Simulation summary

formula & symmetry & system & functional & remark & result & experiment \\
\hline
monoclinic Al$_2$S$_3$ & C2/m & - & DD-RSH-CAM & - & calculated band gap by DD-RSH-CAM 3.13 eV & Al2S3 (α, P61): band gap = 4.1 eV (300 K) \\
AgBe2InSe4 & I-4 & - & HSE & - & magnetic moment 0.00 μB/atom & - \\
cubic TiGe$_{23}$N$_{32}$ & P$\bar{4}$3m & (110) surface & r²SCAN & may be polar & surface energy 2.42 J/m2 & - \\
monoclinic Cr$_3$Al$_4$Zn$_2$Te$_{12}$ & C2/m & - & r²SCAN+rVV10 & - & exfoliation energy 15.1 meV/Å² & - \\
BiSiAsO5 & P-1 & - & r²SCAN & - & shear modulus 9 GPa; Young's modulus 23 GPa & - \\
monoclinic InNaGe$_2$N$_4$ & Pc & (010) surface, against: water & band alignment in G0W0 (on r²SCAN's bands) & - & margin for making hydrogen at pH 7 by G0W0 0.66 eV; margin for making oxygen at pH 7 by G0W0 0.94 eV; limiting margin for splitting neutral water by G0W0 0.66 eV & - \\
rhombohedral Zr$_{12}$Li$_{23}$N$_{23}$ & R3 & - & r²SCAN & - & volume 10.5 Å³/atom & - \\
trigonal In$_3$Hf$_4$C$_2$ & P3m1 & - & r²SCAN & the magnetic order is undecided & largest atomic moment 0.18 μB; magnetisation 0.00 T; size of the spin polarisation at Fermi level 0.00 %; lead of parallel spins over the best other order -1 meV per magnetic atom & - \\
tetragonal AuCa$_8$B$_5$N$_{10}$ & P4/mmm & - & r²SCAN & - & density 3.27 g/cm³; energy above competing phases 125 meV/atom; cohesive energy 5.32 eV/atom & - \\
cubic Pd$_{12}$Ta & Im$\bar{3}$ & (110) surface & RPBE & on the first side of (110), C next to Pd, O to Pd and Ta & barrier to splitting gaseous CO2 in RPBE 0.92 eV; transition-state energy for splitting CO2 in RPBE 0.90 eV; energy of CO2's fragments side by side in RPBE -0.09 eV & - \\
orthorhombic ordered Hg$_{0.5}$Cd$_{0.5}$As$_2$ & F222 & - & HSE & - & calculated least direct gap 1.02 eV; calculated band gap with spin-orbit coupling 0.22 eV & - \\
Ga4AlN5 & P-4m2 & - & r²SCAN & - & magnetic moment 0.00 μB/atom & - \\
trigonal BeSi$_4$Te & P3m1 & - & the study of doping limits (r²SCAN+rVV10, against HSE06's band edges) & - & p-type doping limit above the valence-band top -0.45 eV; n-type doping limit below the conduction-band bottom -0.08 eV & - \\
RbKHf4Sb4ON & P2/m & - & r²SCAN & - & volume 24.3 Å³/atom & - \\
trigonal ZrNiTe$_2$ & P3m1 & (01$\bar{1}$3) surface & learned potential, on a structure that it relaxed and DFT didn't & - & adsorption energy of CO by a learned potential, on a structure that it relaxed and DFT didn't -0.92 eV & - \\
monoclinic Fe$_5$LiAs$_4$ & C2/m & - & r²SCAN & - & magnetic moment 0.00 μB/atom & - \\
orthorhombic PdO$_2$ & Pnma & - & r²SCAN+rVV10 & - & magnetic moment 0.00 μB/atom & - \\
monoclinic GaZnBa$_2$AsO$_3$ & P2$_1$/c & - & the study of doping limits (r²SCAN, against HSE06's band edges) & - & p-type doping limit above the valence-band top -0.72 eV; n-type doping limit below the conduction-band bottom 0.57 eV & - \\
tetragonal ordered Mg$_{0.75}$Zn$_{0.25}$Te & I$\bar{4}$2m & - & r²SCAN+rVV10 & - & volume 32.2 Å³/atom & - \\
CsPdSe & P21/c & - & r²SCAN & - & magnetic moment 0.00 μB/atom & - \\
Ga3AlN4 & Pm & - & G0W0 with spin-orbit coupling & - & calculated band gap 4.11 eV & Ga3AlN4 (alloy, P63mc): band gap = 3.95 eV (film, 106 nm, 300 K, spectroscopic ellipsometry) \\
monoclinic Cs$_5$Ge$_3$ & C2 & - & r²SCAN & - & volume 60.2 Å³/atom & - \\
orthorhombic Fe$_2$GeB$_2$ & Cmmm & - & r²SCAN & - & density 7.32 g/cm³; energy above competing phases 292 meV/atom; cohesive energy 5.03 eV/atom; states at Fermi level 0.25 per eV per atom & - \\
HfNiAs & R3m & - & r²SCAN & - & formation energy -0.81 eV/atom & - \\
rhombohedral Mo$_3$W$_{13}$S$_{31}$ & R3m & - & r²SCAN+rVV10 & - & volume 18.3 Å³/atom & - \\
orthorhombic V$_3$P$_2$O$_8$ & Pmna & - & r²SCAN+U & - & bulk modulus 153 GPa & - \\
monoclinic NdSbO$_4$ & C2/c & - & r²SCAN & - & shear modulus 73 GPa; Young's modulus 188 GPa & - \\
cubic Mo$_2$Ca$_3$Si$_3$O$_{12}$ & Ia$\bar{3}$d & - & r²SCAN+U & - & formation energy -3.04 eV/atom & - \\
Rb3BaIn2Hf2SbO12 & P3m1 & - & GGA-PBEsol & - & volume 14.3 Å³/atom & - \\
rhombohedral WMgSiN$_4$ & R3 & - & r²SCAN & - & volume 13.3 Å³/atom & - \\
rhombohedral Ac$_6$RbP$_5$Te$_2$ & R$\bar{3}$m & - & HSE & - & calculated band gap with spin-orbit coupling 0.60 eV; energy above competing phases 27 meV/atom & - \\
triclinic Sn$_3$ZnO$_7$ & P$\bar{1}$ & - & HSEsol & - & magnetic moment 0.00 μB/atom & - \\